DFT results

We ran MS2 on SiGe in Fmmm (remark: doubtful) and found that its volume is 16.5 Å³ per atom.

When a neutral C vacancy defect (next to 2 Nb and 4 Ta) in TaNb2C3 in I4/mmm, no. 139 (cell size N_atoms = 30) is calculated with GGA-PBE, the density of states within about 0.4 eV of the Fermi level is 0.385 states/eV per atom.

We ran GGA-PBE on a neutral Co-on-Li antisite in layered LiCoO2 in R-3m (under +2% of biaxial strain in the (0001) plane, 28-atom cell, from the pure elements) and found that its defect formation energy is 4.03 eV.

We ran WC on SnSi3O8 in Immm and found that its theoretical widest gap near the Fermi level is 3.521 eV and its theoretical gap between filled and empty levels is 3.521 eV.

We ran r²SCAN on the (010) surface of W3Mo2 in Fmmm (4.5 Å film) and found that its surface energy is 3.17 J/m².

We ran PET-MAD-S 1.6 (machine-learned potential) on Ca3MgF8 in Pm-3m, no. 221 and found that its energy of formation is -4.09 eV per atom.

When a neutral Li interstitial defect in C (carbon) in R-3m, no. 166 (36-atom cell, μi = μi(pure element)) is calculated with PET-OMat-S (machine-learned potential) (remark: doubtful: it includes the strain energy of another functional's geometry), the defect formation energy is -0.61 eV.

When a neutral Sr vacancy defect in tausonite (STO) (40-atom cell, μi = μi(pure element)) is calculated with GGA-PBE (remark: doubtful: it includes the strain energy of another functional's geometry), the defect formation energy is 8.30 eV.

We ran PET-MAD-S 1.6 (machine-learned potential) on the (11-20) surface of GaAlNP in R3m (5.3 Å film) and found that its surface energy is 0.83 J/m².

When the (001) surface of γ-SnF2 in P41212 (10.2 Å film) is calculated with PBE0@PBE, the theoretical band gap is 4.63 eV.

We ran PET-OMat-S (machine-learned potential) on Zr2VW3Si3 in Amm2, no. 38 and found that its energy of formation is -0.43 eV per atom.

When a neutral H interstitial defect in Ti6AlSiC4 in P-6m2, no. 187 (cell size N_atoms = 48) is calculated with r²SCAN, the density of states within about 0.4 eV of the Fermi level is 0.299 states/eV per atom.

We ran HSE on a neutral In vacancy defect in ordered CuIn0.5Ga0.5O2 in P-3m1, no. 164 (cell size N_atoms = 32) and found that its theoretical gap between filled and empty levels is 0.000 eV, its net spin moment of the cell is 3 μB and its largest spin moment on one atom is 0.293 μB.

We ran GGA-PBE on the (110) surface of AuGaAl in F-43m (6.5 Å film) and found that its density of states within about 0.2 eV of the Fermi level is 0.408 states/eV per atom.

We ran LDA on Ge3C in R3m, no. 160 and found that its theoretical band gap is 0.00 eV.

When the (11-20) surface of Li4MgHg2Ge in R3m, no. 160 (11.4 Å slab) is calculated with GGA-PBEsol, the mean distance to the nearest neighbour is 2.704 Å, the distance between the film's outermost nuclei is 9.450 Å and the shortest distance between two atoms is 2.603 Å.

When a 2D sheet of Sn3ZnO4 in Pmm2, no. 25 (3 monolayers) is calculated with HSE06@PBE (remark: doubtful), the ionization potential is 4.18 eV.

We ran r²SCAN on the (100) surface of gamma-triphosphorus pentanitride (5.2 Å slab) and found that its theoretical smallest direct gap is 2.299 eV.

We ran GGA-PBEsol on the (001) surface of rock-salt ScN in Fm-3m (8.9 Å film) and found that its mean distance to the nearest neighbour is 2.175 Å, its distance between the film's outermost nuclei is 6.609 Å and its shortest distance between two atoms is 2.164 Å.

When the (11-20) surface of ZnSiN2 (zinc silicon nitride) in P3m1, no. 156 (9.1 Å slab) is calculated with HSE06@PBE, the theoretical smallest direct gap is 2.542 eV.

When ordered Sn0.25Ge0.5Si0.25O2 in C2, no. 5 is calculated with mBJ, the hole mass (harmonic mean over directions) is 4.342 m_e.

We ran PET-OMat-S (machine-learned potential) on a neutral Fe interstitial in marcasite-type FeSe2 in Pnnm (24-atom cell, Fe-rich) and found that its defect formation energy is 1.51 eV.

When a sheet of TiS2 in P-3m1 (5 layers) is calculated with LDA, the theoretical band gap is 0.00 eV. As measured, TiS2 (P-3m1) has a band gap of 1.0 eV (film, 1 layer, ARPES).

When In6Ga2BAl3Sb12 in P1 is calculated with GGA-PBEsol, the mean distance from B to its 4 nearest neighbours is 2.369 Å.